{"compound": "YAg₂", "space_group": "I4/mmm", "method": "PBEsol", "volume per atom [Å³ per atom]": 20.5}
{"compound": "Al₄CN₂O", "space_group": "I4̄2m", "system": "external pressure of 9 GPa", "method": "TM", "volume per atom [Å³ per atom]": 10.3}
{"compound": "Ti2TaAl3", "space_group": "Pmmm", "method": "HSE12s", "volume per atom [Å³ per atom]": 16.2}
{"compound": "Ag2Ga2S3Te", "space_group": "C2", "system": "-1.5% biaxial strain in the (010) plane", "method": "r2SCAN", "volume per atom [Å³ per atom]": 23.3}
{"compound": "PtSSe", "space_group": "C2/m", "method": "vdW-DF-cx", "volume per atom [Å³ per atom]": 21.1}
{"compound": "chalcopyrite zinc germanium diphosphide", "measured": "volume = 20.05 Å³/atom (diffraction)", "method": "LDA", "volume per atom [Å³ per atom]": 19.2}
{"compound": "LaLuScCd₃", "space_group": "I4/mmm", "method": "MACE-MPA-0 (machine-learned potential)", "volume per atom [Å³ per atom]": 25.7}
{"compound": "SrCaSc₂N₂O₂", "space_group": "Pm", "method": "PBEsol", "volume per atom [Å³ per atom]": 16.3}